Simulation summary

Formula; Symmetry; System; Functional; Remark; Result; experiment
Cd2BeTe3; P3m1; -; GGA-PBEsol; -; "calculated widest gap near the Fermi level 1.097 eV; calculated gap between filled and empty levels 1.097 eV"; -
SnZr2HfO8; P-1; -; GGA-PBEsol; -; mean electron effective mass 0.55 electron masses; -
Na2GeTeO6; R3; -; MACE-MPA-0 (machine-learned potential); -; volume 12.5 Å³ per atom; Na2GeTeO6 (P-31c): volume 11.96 Å³/atom (diffraction)
Cd5S2SeTe2; R3m; (11-20) surface, 8.7 Å film; GGA-PBEsol; -; surface energy 0.26 J/m²; -
ordered Sn0.125Si0.875C; Cm; neutral carbon vacancy (V_C) (site 8 of 8), 32-atom supercell; r²SCAN; -; "mean outward shift of the defect site's first shell of neighbours -0.007 Å; largest shift of a host atom 0.550 Å"; -
B2SbAs; P-4m2; -; LDA; -; "shear modulus (Hill average) 109.5 GPa; Young's modulus (Hill average) 253.4 GPa; Poisson's ratio (Hill average) 0.157; longitudinal speed of sound in a polycrystal 6.739 km/s; transverse speed of sound in a polycrystal 4.299 km/s; elastic Debye temperature 566.7 K"; -
LiZn; Pm-3m; (110) surface, 4.3 Å film; GGA-PBEsol; -; surface energy 0.63 J/m²; -
matlockite (PbFCl); P4/nmm; (100) surface, 6.1 Å film; PET-MAD-S 1.6 (machine-learned potential); -; surface energy 0.42 J/m²; -
ZnMgSi2P3N; P1; -; r²SCAN; doubtful: it includes the strain energy of another functional's geometry; energy of mixing from MgZnSi2N4 and MgZnSi2P4 in the P21 structure 82.59 meV/atom; -
GaAlO3; R3m; sheet, 1 layer; r²SCAN+D3(BJ); doubtful; ionization potential 8.86 eV; -
Li2O; Fm-3m; (111) surface, 13.4 Å film; GGA-PBE; -; calculated band gap 2.96 eV; bulk Li2O (Fm-3m): band gap 8.0 eV (single crystal)
WN; P63mc; (10-10) surface, 10.0 Å film; GGA-PBEsol; -; surface energy 1.37 J/m²; -
CdBaAsF; P4/nmm; (100)-oriented surface, 8.8 Å thin film; LDA; doubtful: it includes the strain energy of another functional's geometry; surface energy 0.72 J/m²; -
Y2Se3 (yttrium(III) selenide); R-3m; free-standing 2D crystal, 3L; r²SCAN; -; electron affinity 4.75 eV; -
BiSbSeTe2; Cm; -; GGA-PBE; doubtful: it includes the strain energy of another functional's geometry; formation energy -0.21 eV per atom; -
Ca2H2ClBr; P4mm; sulfur atom occupying a chlorine lattice site (S_Cl), 1 out of 4; PBE+D3(BJ); -; "calculated widest gap near the Fermi level 2.740 eV; calculated gap between filled and empty levels 0.000 eV"; -
BiSb3S3Te3; Cm; sheet, 2 layers; LDA; doubtful; electron affinity 4.93 eV; -
ordered Al0.25In0.75P0.5As0.5; Fmm2; -; SevenNet-l3i5 (machine-learned potential); -; "highest zone-centre vibration of the computed cell 393.3 cm⁻¹; energy of mixing from In2PAs and Al2PAs in the P-4m2 structure -6.755 meV/atom"; -
Al2B3N5; Cm; tin atom occupying an aluminum lattice site (Sn_Al) (site 1 of 2), 1 out of 6; GGA-PBE; -; "calculated widest gap near the Fermi level 2.460 eV; calculated gap between filled and empty levels 0.000 eV"; -
zinc-blende CdS; F-43m; -; r²SCAN; -; volume 25.5 Å³ per atom; volume 24.81 Å³/atom (diffraction)
Be6Te5Se; Cm; -; LDA; -; formation energy -0.42 eV per atom; -
In3NPAs; P3m1; sulfur atom occupying a phosphorus lattice site (S_P), 1 out of 4; PET-MAD-S 1.6 (machine-learned potential); -; substitution energy -0.77 eV; -
Hg2SiO4; Fddd; antimony atom occupying a silicon lattice site (Sb_Si), 1 out of 4; GGA-PBE; doubtful; "net spin moment of the cell 0.002 μB; largest spin moment on one atom 0.000 μB"; -
NbBr4; C2/m; Te substituting for Br (site 3 of 3), 12.5% Te; r²SCAN+D3(BJ); -; "calculated widest gap near the Fermi level 0.420 eV; calculated gap between filled and empty levels 0.420 eV"; -